Simulation summary

1. Ga3In2As4Sb (Imm2, no. 44): M06-SX calculated band gap 0.5 eV
2. GaAlN2 (Pmc21, no. 26): HSE calculated band gap 4.4 eV
3. Zr3Pt (Pm-3n, no. 223), lattice parameters set to Ti3Pt values: HSE calculated band gap 0.0 eV
4. ZrIr2 (Cmmm): HISS calculated band gap 0.0 eV; vs expt.: ZrIr2 (Laves, Fd-3m): band gap 0 eV (a metal, no gap)
5. Ba2CaZn3O3S3 (R3, no. 146), (0001) biaxial strain, ε∥ = -4.5%, ε⊥ = 0: r²SCAN calculated band gap 3.5 eV
6. YV2Ga2 (I4/mmm, no. 139), 5 GPa: HSE calculated band gap 0.0 eV
7. HfTiSi (P4/nmm, no. 129), under uniaxial strain of +0.8% in the [110] direction: HSE calculated band gap 0.0 eV
8. Sn3GeSi (R3m, no. 160): HISS calculated band gap 0.3 eV
9. Cd5STe4 (R3m, no. 160), under uniaxial strain of -0.8% in the [1-100] direction: HSE calculated band gap 1.1 eV
10. Mg2In2Se5 (P-3m1, no. 164): r2SCAN+D3(BJ) (remark: doubtful: two programs disagree under rev-vdW-DF2) calculated band gap 1.1 eV
11. TiRu5Si4 (P4/mmm, no. 123): HSE calculated band gap 0.0 eV
12. GaAl3P3Sb (Cm, no. 8), -3% strain along [010], no Poisson relaxation: HSE calculated band gap 0.9 eV
13. Si (silicon) (C2/m, no. 12), 0.5 GPa: ωB97X calculated band gap 5.3 eV; vs expt.: Si (diamond, Fd-3m) at ambient pressure: band gap 1.17 eV
14. Sr2ZrTiO6 (C2/m), -0.8% biaxial strain in the (001) plane: HSE calculated band gap 4.2 eV
15. CuTi2As3 (P-4m2), on the lattice of CuHf2As3: N12 calculated band gap 0.0 eV
16. Ni4Cu3 (R3, no. 146): r²SCAN calculated band gap 0.0 eV
17. MoP (P-6m2), +3% shear strain between [0001] and [11-20]: PBEsol+DMFT calculated band gap 0.0 eV; vs expt.: unstrained MoP (P-6m2): band gap 0 eV (a metal, no gap)
18. CaRu2SiGe (I4mm), on the lattice of CaCo2SiGe: optPBE-vdW calculated band gap 0.0 eV
19. GaAl2As2Sb (Imm2, no. 44), +1.2% biaxial strain parallel to (010): r2SCAN+D4 calculated band gap 1.4 eV
20. MgV2Br6 (C2/m, no. 12), lattice parameters set to MgV2Cl6 values: HSE06+D3(BJ) calculated band gap 3.2 eV
21. CoPd3 (Pm-3m): MVS calculated band gap 0.0 eV
22. InAuNiSn (P3m1): GGA-PBEsol calculated band gap 0.0 eV
23. MgAu3In2 (P-3m1, no. 164), lattice parameters set to MgRh3In2 values: HSE calculated band gap 0.0 eV
24. Ti2NbMo5 (C2/m, no. 12): OFR2 calculated band gap 0.0 eV
25. hcp aluminum (P63/mmc, no. 194), shear strain of +1.2% between the [1-100] and [0001] directions: HSE calculated band gap 0.0 eV; vs expt.: unstrained Al (Fm-3m): band gap 0 eV (a metal, no gap)
26. Sc3AlN4 (Pm-3m), at 20 GPa: HSE calculated band gap 1.3 eV
27. CsRbBi2S4 (C2), +2.4% shear strain between [100] and [010]: LAK calculated band gap 2.1 eV
28. RbZnSb (P-6m2): r2SCAN+D3(BJ) calculated band gap 0.7 eV
29. Pb2AlNbO6 (Fm-3m, no. 225): mBJ calculated band gap 3.2 eV
30. Ba3FeBi2O9 (P-3m1), at 3 GPa: r²SCAN calculated band gap 0.0 eV
31. Cs5CuSbAs (R3m, no. 160): GGA-PBEsol calculated band gap 0.9 eV
32. MgAl3 (I4/mmm, no. 139), lattice parameters set to VAl3 values: r²SCAN calculated band gap 0.0 eV